Fe1 Nb1 Se4 (space group Cm) (under biaxial strain of +1% in the (100) plane) was studied in PBE+D3(BJ), where its calculated band gap equals 0.00 eV.

ordered InTe0.25Se0.5S0.25 (space group P3m1) (P3m1-type order, 0% pairs of dissimilar atoms) was studied in HSE06@PBE, where its calculated band gap equals 0.73 eV.

As1 Ga2 N1 (space group P3m1) (+4.5% shear deformation between [11-20] and [1-100]) was studied in GGA-PBE, where its calculated band gap equals 0.00 eV.

ordered CdSe0.5S0.5 (space group P-4m2) was studied in LDA (VWN), where its calculated band gap equals 0.54 eV.

Within LDA, Cl1 Cs4 F2 I1 (space group P4/mnc) is found to have a calculated band gap of 3.60 eV.

Within r²SCAN, KLiH2S2 (space group P-4m2) (at 12 GPa) is found to have a calculated band gap of 2.08 eV.

A two-dimensional structure of Ba1 F8 Pb1 Sn2 (+3% equibiaxial in-plane strain) was studied in HSE, where its calculated band gap equals 5.42 eV.

Within PBEsol+D3(BJ), ordered Ge1.5Si1.5N4 (space group P-6) (under biaxial strain of -1.2% in the (0001) plane) is found to have a calculated band gap of 3.38 eV.

ordered Sn0.5Si0.5C4 (space group Cm) was studied in r²SCAN (remark: doubtful: so small a gap may close between the k-points), where its calculated band gap equals 0.10 eV.

Within HSE, a two-dimensional structure of Cl1 O1 V1 (-1% equibiaxial in-plane strain) is found to have a calculated band gap of 2.41 eV.

Within r²SCAN, Al9 Nb1 Ta2 (space group C2/m) is found to have a calculated band gap of 0.00 eV.

Mo1 Se1 Te1 (space group R3m) was studied in GW (G0W0@PBE), where its calculated band gap equals 0.85 eV.

Within MS2, WMoTe4 (space group P-6m2) is found to have a calculated band gap of 0.79 eV.

Within GW (G0W0@PBE), wurtzite AlN (space group P63mc) (+1.2% axial strain in the [0001] direction) is found to have a calculated band gap of 5.65 eV. Experiment gives unstrained AlN (2H, P63mc) a band gap of 6.2 eV (direct).

ordered Bi2S1.5Te1.5 (space group C2/m) (P = 3 GPa) was studied in PBE+D3(BJ), where its calculated band gap equals 0.00 eV. In the lab, Bi2S1.5Te1.5 (alloy, R-3m) at ambient pressure shows a band gap of 0.2 eV (ARPES at 10-80 K).

Within LDA, a two-dimensional structure of Pb1 Te1 is found to have a calculated band gap of 1.08 eV.

ZnSnO3 (space group R3c) (-3.6% biaxial strain in the (0001) plane) was studied in TASK, where its calculated band gap equals 2.52 eV. Measurements on unstrained ZnSnO3 (R3c) find a band gap of 3.4 eV.

Within PBE0@PBE, gamma-TeO2 (space group P212121) (under biaxial strain of +2% in the (100) plane) is found to have a calculated band gap of 4.73 eV. Measurements on unstrained TeO2 (amorphous) find an optical gap of 3.37 eV.

Within MS2, IrCu3 (space group Cmmm) (at 12 GPa) is found to have a calculated band gap of 0.00 eV.

Within GGA-PBEsol, ordered Hf0.25Ti0.75O2 (space group Cmmm) (under biaxial strain of -1% in the (001) plane) is found to have a calculated band gap of 1.97 eV.

Within GGA-PBE, ordered ZnS0.6Se0.4 (space group R3m) (-2% axial strain in the [1-100] direction) is found to have a calculated band gap of 1.26 eV.

Within HSE06@PBE, ordered Ga0.25Al0.75As (space group Amm2) is found to have a calculated band gap of 1.87 eV. Experimentally, Ga0.25Al0.75As (alloy, F-43m) has a band gap of 2.0 eV (300 K, indirect, Schottky barrier photoresponse).

AlIn3As4 (space group P-43m) (+1.5% shear strain between [110] and [001]) was studied in LDA, where its calculated band gap equals 0.16 eV.

ordered Al0.6Ga0.4Sb0.6As0.4 (space group R3m) was studied in GGA-PBEsol, where its calculated band gap equals 0.00 eV.

Within LDA, Hf1 O3 Pb1 (space group Pm-3m) (lattice fixed to that of PbTiO3) is found to have a calculated band gap of 2.41 eV. When unstrained Hf1 O3 Pb1 (perovskite, Pbam) is measured, the band gap is 3.4 eV (optical measurement).

Within PBE+D3(BJ), In1 Se4 V1 (space group P2/m) is found to have a calculated band gap of 0.00 eV.

YSc4GaN6 (space group P4mm) (at 9 GPa) was studied in LAK, where its calculated band gap equals 0.52 eV.

Ga2 N1 Te1 (space group R-3m) was studied in GGA-PBE, where its calculated band gap equals 0.00 eV.

ordered Al0.75Ga0.25Sb (space group P-43m) (lattice fixed to that of Al3GaBi4) was studied in r²SCAN, where its calculated band gap equals 0.55 eV.

A two-dimensional structure of Ge1 S1 was studied in optB88-vdW, where its calculated band gap equals 1.79 eV.

Within HSE, H1 O2 Sc1 (space group Pa-3) is found to have a calculated band gap of 5.99 eV.

A two-dimensional structure of S4 Se2 W3 (-1.2% equibiaxial in-plane strain) was studied in HSE06@PBE, where its calculated band gap equals 2.40 eV.